r2SCAN meta-GGA predicts that TiBa2S4 (Pnma) has a compression modulus of 35 GPa.
r2SCAN meta-GGA gives AlMoCo2 (Fm-3m) a V/N of 12.6 Å³ per atom.
r2SCAN+U gives V2PbCaO8 (C2/m) a total magnetic moment per atom of 0.00 μ_B/atom.
r2SCAN meta-GGA predicts that Y4NaC3 (P6_3/mmc) (remark: the magnetic order is undecided) has a total magnetic moment per atom of 0.08 μ_B/atom.
HSE06 hybrid DFT gives La3Cu3Bi4 (I-43d) a calculated lowest direct bandgap of 0.60 eV.
Experimentally, InTe (P63/mmc) has a band gap of 1.8 eV (film, 2 layers, scanning tunnelling spectroscopy). HSE06 hybrid DFT gives indium monotelluride (InTe) (P6_3/mmc) a calculated band gap Eg of 1.07 eV.
r2SCAN+U predicts that LiBa8Cu3As7O32S (P1) (remark: the magnetic order is undecided) has a largest local moment of 0.71 Bohr magnetons, a Js of 0.01 T and an energy by which FM order is favored over the best competing order of -6.4 meV per magnetic atom.
r2SCAN+rVV10 gives MoSnO4F2 (P2_1/m) a total magnetic moment per atom of 0.00 μ_B/atom.
HSE06 hybrid DFT predicts that Be2Sr2BaO3Te2 (R32) has a total magnetic moment per atom of 0.00 μ_B/atom.
r2SCAN meta-GGA gives CdCa4S5 (R-3m) a V/N of 22.5 Å³ per atom.
r2SCAN+rVV10 gives PtSiS (Pbca) a rigidity modulus of 84 GPa and a Young's modulus of elasticity of 213 GPa.
r2SCAN meta-GGA gives CoFe3Sc2 (R-3m) a calculated band gap Eg of 0.00 eV.
HSE06 hybrid DFT predicts that M'-type thulium tantalate (remark: 4f levels left out) has a calculated lowest direct bandgap of 6.12 eV.
r2SCAN+rVV10 predicts that Mg3ZnO4 (P63/mmc) has a total magnetic moment per atom of 0.00 μ_B/atom.
r2SCAN+rVV10 gives the ZnBaSi3P4 (10-1) surface (P2_1/m) a semilocal IP of 4.33 eV and an electron affinity χ from a semilocal functional of 3.50 eV.
r2SCAN meta-GGA predicts that ZnPtTeO6 (P312) has an ion-clamped dielectric constant (r²SCAN) of 5.25.
r2SCAN meta-GGA predicts that the Ta4Bi5AgO18 (010) surface (Pmc2_1) has a surface energy of 1.03 J/m^2.
r2SCAN+rVV10 predicts that Ni3SnBi (Pnma) has a compression modulus of 134 GPa.
HSE06+D3 gives Mo5W4Se20S10 (C2) a calculated lowest direct bandgap of 2.12 eV, a calculated energy gap including spin-orbit interaction of 1.77 eV, a crystallographic density Dx of 6.12 g cm⁻³ and an energy relative to competing phases of 50 meV/atom.
r2SCAN+rVV10 gives NbTaO5 (Cm) (remark: no self-trapped carrier was found) an EST (electron) of 0.00 eV.
r2SCAN+U predicts that Fe14Sr12O33 (I-4) has a formation enthalpy of -2.30 eV per atom.
r2SCAN meta-GGA gives the TiGeF6 (211) surface (P2_13) (remark: perhaps lowered by a distortion) a surface energy of 0.23 J/m^2.
r2SCAN+rVV10 gives ordered TaGa2.5Al0.5 (P-4m2) a V/N of 15.4 Å³ per atom.
r2SCAN meta-GGA gives BeNaAs (P4/nmm) an ion-clamped dielectric constant (r²SCAN) of 7.30.
r2SCAN+rVV10 predicts that ThSb3N (P4/nmm) has a compression modulus of 80 GPa.
r2SCAN+D4 predicts that the Nb2S (010) surface (Fmm2) has a surface energy of 1.66 J/m^2.
HSE06 hybrid DFT gives CuBTe2 (I-42d) a calculated lowest direct bandgap of 1.91 eV.
r2SCANh predicts that K2Li2BaNiAs2S2 (Pmma) has a calculated lowest direct bandgap of 1.17 eV, a calculated energy gap including spin-orbit interaction of 1.15 eV, a crystallographic density Dx of 3.53 g cm⁻³ and an energy relative to competing phases of 51 meV/atom.
HSE06 hybrid DFT predicts that CuCa2O2Br (R-3m) has a total magnetic moment per atom of 0.00 μ_B/atom.
the study of adsorption in HSE06+D4 (starting from r2SCAN+rVV10's structures) predicts that the (010) surface of BeSnAsP (I212121) (slab: large) has a CO adsorption energy (HSE06+D4) of -1.13 eV.
r2SCAN meta-GGA gives BaCa2Sn3 (Cmcm) a crystallographic density Dx of 4.75 g cm⁻³, a cohesive energy Ec of 3.42 eV per atom and a density of states at the Fermi energy of 0.392 per eV per atom.
r2SCAN+rVV10 predicts that MgSnO2(OH)2 (C2/m) has a V/N of 9.9 Å³ per atom.